When KTaO3 (Pm-3m) is measured, the electronic permittivity is 4.592. We ran PBE+D3 on cubic potassium tantalate and found that its ε_inf is 5.37. We ran revPBE on SmPO4 (P21/c) and found that its ε_inf is 3.45. As measured, TbMnO3 (Pnma) has an electronic permittivity of 5.4 (orthorhombic perovskite, single crystal, along c, fit to infrared reflectivity). When TbMnO3 (Pnma) (on the r2SCAN+D4 structure) is calculated with HSE06 hybrid DFT (remark: on the structure from r²SCAN+D4), the ε_inf is 4.93. As measured, NaI (Fm-3m) has an electronic permittivity of 2.91 (NaCl type). We ran HSE06 hybrid DFT on NaI (Fm-3m) and found that its ε_inf is 3.14. As measured, BaO (Fm-3m) has an electronic permittivity of 3.8 (rock-salt). When rock-salt BaO (Fm-3m) (on the r2SCAN structure) is calculated with HSE06 hybrid DFT (remark: on the structure from r²SCAN), the ε_inf is 3.67. We ran PBE+D3 on LiNb3O8 (P21/c) and found that its ε_inf is 5.60. When beryllonite (NaBePO4) (P21/c) is calculated with HSE06 hybrid DFT, the ε_inf is 2.38. We ran HSE06 hybrid DFT on inverse spinel magnesium ferrite (#74) (on the r2SCAN+rVV10 structure) (remark: on the structure from r²SCAN+rVV10) and found that its ε_inf is 4.69. When alpha-dibismuth trimolybdenum dodecaoxide is calculated with BLYP (remark: it relaxed far from the starting structure), the ε_inf is 4.71. When tetragonal lithium tetraborate (#110) is calculated with DFT-LDA, the ε_inf is 2.69. When KTP-type thallium titanyl phosphate is calculated with r2SCAN meta-GGA, the ε_inf is 4.22. Measurements on CaO (Fm-3m) find an electronic permittivity of 3.27. When calcium oxide (on the r2SCAN structure) is calculated with r2SCAN with independent particles and r2SCAN's gap, the ε_inf is 3.56. When ZrSiO4 (I41/amd) is measured, the electronic permittivity is 3.84 (zircon, at optical frequencies, approximate). When zircon-type ZrSiO4 (on the r2SCAN structure) is calculated with r2SCAN with independent particles and G0W0's gap, the ε_inf is 3.40. We ran PBE+D3 on LiAl(PO4)(OH) (P-1) and found that its ε_inf is 2.78. In experiments on InBr (Cmcm), the electronic permittivity is 6.5. When InBr (Cmcm) (on the r2SCAN+rVV10 structure) is calculated with DFT (PBEsol) (remark: on the structure from r²SCAN+rVV10), the ε_inf is 8.33. We ran DFT-LDA on Sr2AlNbO6 (Fm-3m) and found that its ε_inf is 4.63. When hambergite (Be2(BO3)(OH)) is calculated with BLYP, the ε_inf is 2.55. We ran HSE06 hybrid DFT on ErFeO3 (Pnma) (on the r2SCAN+rVV10 structure) (remark: on the structure from r²SCAN+rVV10) and found that its ε_inf is 4.96. When Ba3V4O13 (C2/c) is calculated with r2SCAN0, the ε_inf is 3.07. When KF (Fm-3m) is measured, the electronic permittivity is 1.8 (rock-salt). When B1 potassium fluoride is calculated with HSE06+D3, the ε_inf is 1.91. When orthorhombic PbCuAsS3 (#31) is calculated with RPBE, the ε_inf is 8.16. When trigonal Sr5Nb4O15 (#165) is calculated with DFT (PBE), the ε_inf is 4.84. When CdS (P63mc) is measured, the electronic permittivity is 5.4 (wurtzite). We ran r2SCAN+rVV10 with independent particles and G0W0's gap on greenockite (cadmium sulfide) (on the r2SCAN+rVV10 structure) and found that its ε_inf is 5.05. When K2CrO4 (Pnma) is calculated with DFT (PBEsol), the ε_inf is 2.83. Experiment gives HgIn2Te4 (I-42m) an electronic permittivity of 8.57 (defect stannite, single crystal, in the basal plane, 300 K, infrared reflectivity). We ran B3LYP on tetragonal HgIn2Te4 (#121) and found that its ε_inf is 8.81. Measurements on AlSb (F-43m) find an electronic permittivity of 9.88 (zincblende, 300 K). We ran PBE+D3 on AlSb (F-43m) and found that its ε_inf is 11.6. When cubic lithium barium fluoride (#221) (on the r2SCAN structure) is calculated with DFT (PBEsol) (remark: on the structure from r²SCAN), the ε_inf is 2.67. When cubic boron arsenide (#216) is calculated with DFT (PBEsol), the ε_inf is 9.87. When Ag6Mo10O33 (P-1) is calculated with r2SCAN meta-GGA, the ε_inf is 5.00. When monoclinic BeAlSiO4(OH) (#14) is calculated with revPBE+D3, the ε_inf is 2.87. In the lab, CaCO3 (calcite, R-3c) shows an electronic permittivity of 2.182 (along c, extrapolated from visible refractive index, refractive index dispersion). When aragonite (calcium carbonate) is calculated with BLYP, the ε_inf is 2.80. Measurements on SnS2 (P-3m1) find an electronic permittivity of 5.7 (along c, infrared reflectivity). When 2H-tin disulfide (on the r2SCAN+rVV10 structure) is calculated with r2SCAN meta-GGA, the ε_inf is 6.72.